DFT results

PET-MAD-S 1.6 (machine-learned potential) gives HgCd4S3Se2 (space group Imm2, no. 44) a lowest ω_opt(Γ) (< 0 if imaginary) of 25.59 1/cm.

GGA-PBEsol gives BaCaZn2 (space group R3m) a θD from the mean sound velocity of 160.2 K.

r²SCAN+rVV10 predicts that Sn3Te4 (tin telluride) (space group R-3m, no. 166) (+0.75% biaxial strain in the (0001) plane) has a strain component in the direction normal to (0001) of -0.688 %.

HSE gives L10 VRh (at 12 GPa) a mean atomic volume of 13 Å³/atom. As measured, VRh (P4/mmm) at ambient pressure has a volume of 13.58 Å³/atom (diffraction).

PET-MAD-S 1.6 (machine-learned potential) gives CdZn3S2Te2 (space group R3m, no. 160) a formation energy from the elements of -0.7 eV atom⁻¹.

vdW-DF-cx predicts that YAuZn2Ge (yttrium gold zinc germanide) (space group I4mm, no. 107) has a calculated Eg of 0.0 eV.

HSE gives Cs2CuSbCl6 (space group Fm-3m, no. 225) a calculated min. direct gap of 2.883 eV.

GGA-PBEsol predicts that Zr3SiP (space group Cmcm, no. 63) has an average DOS within approximately ±0.2 eV of the Fermi level of 0.683 states/eV per atom, a Hill-averaged shear modulus GH of 44.29 GPa, an aggregate Young's modulus Y (VRH) of 118.8 GPa, a Poisson's ratio νH in the Hill approximation of 0.342, a polycrystalline P-wave velocity of 5.656 km/s and an isotropic aggregate VS of 2.773 km/s.

r²SCAN gives ordered Si1.5Ge0.5C3 (space group Cm, no. 8) (+1.2% uniaxial strain along [100]) a lowest photon energy hν with α ≥ 10 μm⁻¹ of 3.793 eV, a reflectance at 589 nm of 23.58 %, a real part of the complex refractive index at 589 nm of 2.887, an extinction coefficient k at 589 nm of 0.023, a real part of the complex refractive index at 193 nm of 3.700 and an extinction coefficient k at 193 nm of 1.647.

AM05 predicts that ScZrFeGe2 (scandium zirconium iron germanide) (space group C2/m, no. 12) (remark: doubtful: it includes the strain energy of another functional's geometry) has a formation energy from the elements of -0.8 eV atom⁻¹.

HSE12s gives Ba2TaO4 (space group I4/mmm) (-0.8% uniaxial strain along [001]) an average DOS within approximately ±0.2 eV of the Fermi level of 0.249 states/eV per atom, an E_strained − E_unstrained of 0.653 meV atom⁻¹ and an applied uniaxial stress (σ > 0 for tension) of -1.481 GPa.

rev-vdW-DF2 gives Zr3W3C5 (zirconium tungsten carbide) (space group Cm, no. 8) (+2% biaxial strain in the (001) plane) a mean atomic volume of 13 Å³/atom.

GGA-PBEsol gives hafnium sesquioxide (space group C2/m, no. 12) a θD from the mean sound velocity of 380.5 K.

GGA-PBEsol predicts that Fe3Co2Al3 intermetallic (space group R3m, no. 160) (at 3 GPa) has an average DOS within approximately ±0.2 eV of the Fermi level of 0.677 states/eV per atom, a spin polarization near the Fermi level of 34.23 % and a largest local magnetic moment (spin contribution) of 2.373 μ_B.

PBEsol+DMFT gives V2MoS6 (vanadium molybdenum sulfide) (space group P-1, no. 2) a highest long-lived on-site d-electron moment in the paramagnetic (PM) phase of 0.616 μ_B, a maximum instantaneous local moment of a d shell of 1.862 μ_B and a quasiparticle mass enhancement of 1.427.

rev-vdW-DF2 gives Sn2As2Te5 (space group P-3m1, no. 164) (-0.5% biaxial strain in the (0001) plane) a mean atomic volume of 30 Å³/atom.

HSE gives Zr2N (zirconium nitride) (space group I41/amd, no. 141) an average DOS within approximately ±0.2 eV of the Fermi level of 0.316 states/eV per atom.

LDA (VWN) gives AuCuIn (space group P-6m2) an average DOS within approximately ±0.4 eV of the Fermi level of 0.270 states/eV per atom.

GAM predicts that Na2Li4UO6 (sodium lithium uranium oxide) (space group P-3m1, no. 164) has a mean atomic volume of 14 Å³/atom.

SevenNet-0 (machine-learned potential) predicts that Fe6CoPt2Rh intermetallic (space group P4mm, no. 99) has a formation energy from the elements of -0.1 eV atom⁻¹.

RPA@r²SCAN predicts that Ti4AuAl3 (space group P4/mmm) has a formation energy from the elements of -0.4 eV atom⁻¹.

r²SCAN gives Lu2NbVO8 (lutetium niobium vanadium oxide) (space group I-4m2, no. 119) a calculated min. direct gap of 3.725 eV.

MS0 predicts that TiW2S8 (titanium tungsten sulfide) (space group P-3m1, no. 164) (remark: doubtful: it includes the strain energy of another functional's geometry) has a formation energy from the elements of -0.3 eV atom⁻¹.

PET-MAD-S 1.6 (machine-learned potential) predicts that ordered Al0.8Ga0.2P (space group I-4, no. 82) has a c44 of 62.42 GPa, a Poisson's ratio νH in the Hill approximation of 0.250, a Vickers hardness predicted by an empirical model of 7.226 GPa, a polycrystalline P-wave velocity of 7.294 km/s, an isotropic aggregate VS of 4.212 km/s and a θD from the mean sound velocity of 508.9 K.